| compound | symmetry | case | experiment | method | remark | result |
|---|---|---|---|---|---|---|
| HfO2 | C2/m, No. 12 | biaxial ε∥ = +1.6%, (100) plane | unstrained HfO2 (monoclinic, P21/c): smallest direct gap = 5.61 eV (powder, 300 K, diffuse reflectance) | HSE06@PBE | - | theoretical minimum direct energy gap 6.977 eV |
| TaWMo2P4 | Cm | -1% biaxial strain in the (100) plane | - | GGA-PBE | - | cell parameter a 8.647 Å; unit-cell edge length b 3.224 Å; lattice parameter c 8.511 Å; calculated density 9.613 g/cm³; average nearest-neighbour interatomic distance 2.446 Å; minimum first-shell distance around Mo 2.433 Å |
| SiC | P3m1, No. 156 | +2% [0001] uniaxial strain | unstrained SiC (α (hexagonal), P63mc): band gap = 3.0 eV | GGA-PBEsol | - | theoretical electronic band gap 1.6 eV |
| PtWSi | Pnma, No. 62 | - | - | MACE-MPA-0 (machine-learned potential) | doubtful: it relaxed to a cell whose proportions differ from the given one's by over 8% | GH 52.56 GPa; Young's modulus (Voigt–Reuss–Hill average) 147.3 GPa |
| PtNi3Si4 | R3 | - | - | MS2 | - | theoretical electronic band gap 0.0 eV |
| GeS | - | two-dimensional (2D) nanosheet, biaxially strained in plane by +2.4% | - | PBE0@PBE | - | conduction band minimum below the vacuum level 2.7 eV |
| Ba2LaNbO6 | C2/m | +3% uniaxial strain along [001] | - | GGA-PBE | - | distance from barium to the furthest atom in its first coordination sphere 2.912 Å; average transverse strain -0.944 % |
| Mg2NCl | R-3m, No. 166 | - | - | GLLB-SC | - | theoretical minimum direct energy gap 4.867 eV |
| NbZrSrKO6 | P4/nmm, No. 129 | biaxial ε∥ = +0.75%, (001) plane | - | GGA-PBEsol | - | theoretical electronic band gap 1.0 eV |
| SrBaPb2S6 | I-42m | at 3 GPa | - | r²SCAN | doubtful | average DOS within approximately ±0.2 eV of the Fermi level 0.076 states/eV per atom |
| TiSrBaO4 | I4mm, No. 107 | - | - | HSEsol | - | theoretical electronic band gap 3.4 eV |
| cubic TiBaO3 | - | +3% biaxial (001) strain at constant perpendicular cell length | unstrained TiBaO3 (Pm-3m): band gap = 3.41 eV (thermal gap from high-temperature equilibrium conductivity (above 600 C), conductivity minimum vs PO2) | PBEsol+U | - | theoretical minimum direct energy gap 2.087 eV |
| CsCl-type ZrCu | - | biaxial ε∥ = -1.5%, (111) plane | - | EAM (force field) | - | lowest zone-center optical phonon frequency (negative if imaginary) 188.3 cm-1 |
| Al2ZnNi | P2_1/m, No. 11 | biaxial ε∥ = -1%, (010) plane | - | PET-OMat-S (machine-learned potential) | - | total energy per atom referenced to zero strain 1.644 meV/atom; mean in-plane stress σ∥ (positive = tensile) -1.740 GPa |
| VTaO5 | Pm, No. 6 | cell parameters taken from TaNbO5 | - | GW (G0W0@PBE) | - | theoretical minimum direct energy gap 1.904 eV |
| RuZrSr2O6 | I4/m, No. 87 | biaxial ε∥ = -3%, (001) plane | - | r²SCAN | - | out-of-plane strain normal to (001) 2.065 % |